* rhombohedral silver bismuth selenide, -2.4% equibiaxial strain in (11$\bar{2}$0): GGA-PBEsol strain-induced change in total energy 8.672 meV/atom, average in-plane normal stress (+ tensile, − compressive) -2.460 GPa
* InGa$_4$Sb$_5$ in No. 160, at the lattice parameters of InAl$_4$Sb$_5$: r²SCAN mean NN distance 2.684 Å, ⟨d$_{NN}$⟩ (Ga site, 4-fold coordination) 2.690 Å
* B$_2$NAs in No. 187, at the lattice parameters of B$_2$NP: rev-vdW-DF2 (remark: without LO-TO splitting) highest Γ-point phonon frequency 1371 cm-1
* W$_2$MoGe$_3$Si$_3$ in No. 107, +1% equibiaxial strain in (001): revTPSS strain-induced change in total energy 4.157 meV/atom, average in-plane normal stress (+ tensile, − compressive) 4.739 GPa
* fluorite calcium fluoride, +2% equibiaxial strain in (001): GW (G0W0 from PBE) calculated min. direct gap 10.55 eV [measured: unstrained CaF2 (fluorite, Fm-3m): smallest direct gap = 11.7 eV (single crystal, Γ15-Γ1 interband transition, above exciton peak, reflection spectra)]
* LaLuTaNbO8 in P2: MS2 (remark: doubtful: it includes the strain energy of another functional's geometry) heat of formation -3.33 eV atom⁻¹
* wurtzite cadmium selenide, +1.6% (0001) biaxial strain, out-of-plane dimension fixed: PW91 wavenumber of the lowest-lying optical phonon at the Brillouin zone centre (negative if imaginary) 36.07 cm-1
* CoNiGeSi in No. 47, at p = 12 GPa: MACE-MPA-0 (machine-learned potential) cell volume per atom 11.0 Å³ per atom
* EuVGe3 in P63/mmc: PBE+U a 6.278 Å, cell length c 5.727 Å
* SnPtSe$_4$ in No. 12, -1.2% equibiaxial strain in (100): PBE+D3(BJ) (remark: doubtful) N(E) within ~0.2 eV of E$_F$ 0.086 states/eV per atom
* Na$_2$H$_4$NiSe$_2$O$_{10}$ in No. 2: r2SCAN0 highest spin magnetic moment among all atomic sites 1.795 μB
* NiCuAl in No. 8, -1.2% [001] uniaxial strain: GGA-PBEsol calculated energy gap 0.00 eV
* calcite-type TiBO3 in R-3c: PW91 calculated energy gap 0.00 eV
* GdFeO3-type barium zirconium sulfide, -1.5% equibiaxial strain in (010): CHGNet 0.3.0+D3(BJ) (machine-learned potential) strain-induced change in total energy 3.135 meV/atom, average in-plane normal stress (+ tensile, − compressive) -1.405 GPa
* Mg$_2$ScGa$_3$O$_8$ in No. 8, +0.75% equibiaxial strain in (001): MACE-MPA-0+D3(BJ) (machine-learned potential) cell volume per atom 11.1 Å³ per atom
* Ti$_2$AgIn in No. 99, +2% [100] uniaxial strain: PET-OMat-S (machine-learned potential) wavenumber of the lowest-lying optical phonon at the Brillouin zone centre (negative if imaginary) 108.0 cm-1
* α-AuO$_2$F$_6$, at p = 3 GPa: r2SCAN+D3(BJ) a 4.612 Å, lattice constant b 4.786 Å, cell length c 4.896 Å, calculated density 5.520 g/cm³, mean NN distance 1.748 Å, shortest O–neighbor distance in the first coordination shell 1.163 Å [measured: AuO2F6 (P-1): a = 4.935, b = 4.98, c = 5.013 Å (single crystal, 151 K, single-crystal X-ray diffraction, on the paper's own axes)]
* VWN$_2$ in No. 31, +4.5% (001) biaxial strain, out-of-plane dimension fixed: r²SCAN mean NN distance 1.964 Å, shortest V–neighbor distance in the first coordination shell 1.945 Å, longest V–neighbour distance in the first coordination sphere 2.093 Å
* GaAlN$_2$ in No. 160, +1.5% [11$\bar{2}$0] uniaxial strain: GW (G0W0 from PBE) calculated min. direct gap 3.972 eV
* Mg3Zn2S3Se2 in Cm: PET-OMat-S (machine-learned potential) isotropic shear modulus μ (Hill approximation) 21.53 GPa, modulus of elasticity (Hill average) 57.11 GPa, Poisson's ratio (Hill) 0.326, longitudinal acoustic velocity (polycrystalline average) 5.061 km/s, polycrystalline shear wave velocity 2.570 km/s, Debye temperature from elastic wave velocities 300.2 K
* In$_4$Ga$_4$P$_5$As$_3$ in No. 8: SevenNet-l3i5 (machine-learned potential) cell volume per atom 24.7 Å³ per atom
* B2 NiAl in Pm-3m: MEAM (force field) isotropic shear modulus μ (Hill approximation) 72.36 GPa, modulus of elasticity (Hill average) 188.5 GPa, energy relative to the CuPt-type phase -315.9 meV/atom, Poisson's ratio (Hill) 0.302, longitudinal acoustic velocity (polycrystalline average) 6.537 km/s, polycrystalline shear wave velocity 3.480 km/s [measured: shear modulus = 70 GPa (single crystal, aggregate average of measured single-crystal constants), Young's modulus = 188 GPa (polycrystal, 298 K), Poisson's ratio = 0.318 (ultrasonic pulse-echo)]
* NiAg in No. 194: MACE-MPA-0 (machine-learned potential) (remark: without LO-TO splitting) highest Γ-point phonon frequency 207 cm-1
* rhombohedral lanthanum aluminate: GGA-PBEsol wavenumber of the lowest-lying optical phonon at the Brillouin zone centre (negative if imaginary) 25.86 cm-1, mean clamped-ion dielectric constant 4.756, isotropically averaged refractive index n(λ → ∞) 2.181, birefringence Δn (n$_e$ − n$_o$) -0.019 [measured: electronic permittivity = 4.51 (perovskite, single crystal, FTIR reflectivity with factorized TO-LO fit), refractive index = 2 (at 1240 nm, spectroscopic ellipsometry)]